DFT results

Compound, Space group, Case, Theory, Remark, Volume [Å³/atom], observed
NiZrGe₂, #31, -, GGA-PBEsol, -, 15.8, -
Li4H4SeSO10, P1, -1% uniaxial strain along [100], PET-MAD-S 1.6 (machine-learned potential), -, 10.6, -
ordered Hf₁.₅Zr₀.₅NbN₃, #156, -1.2% biaxial strain in the (0001) plane, GGA-PBE, -, 11.3, -
MoTaN₂, #164, -, PET-OMat-S (machine-learned potential), -, 10.5, -
trinickel silicide, #221, -, GGA-PBE, -, 10.8, -
fcc gold, -, -, GGA-PBE, -, 18.2, "volume 16.88 Å³/atom (293 K, diffraction)"
SnZrSrBaO₆, #216, +1.5% uniaxial strain along [001], rigid-ion Morse (force field), -, 14.3, -
ordered W₀.₅Mo₀.₅O₂, #187, -, r²SCAN+rVV10, -, 11.3, -
NbMo₂VO₈, #47, at 12 GPa, r²SCAN, doubtful, 10.5, -
anatase (titania), -, started as anatase, r²SCAN, -, 11.5, volume 11.17 Å³/atom (diffraction)
Sn₂Zn₃Pt₃, #6, -, GGA-PBE, -, 19.0, -
ZnHg₂Te₃, #5, +1% biaxial strain in the (100) plane, GGA-PBEsol, -, 28.8, -
ordered SnS₁.₅Se₀.₅, #8, Cm order with 42% unlike pairs, PBE+D3(BJ), -, 23.2, -
GaInO₃, #62, -, GGA-PBEsol, -, 10.6, GaInO3 (P63/mmc): volume 11.42 Å³/atom (diffraction)
TiCoTlO₄, #62, -, PBE+U, -, 13.6, -
Ga3AlSb4, Cm, -, GGA-PBEsol, -, 28.7, -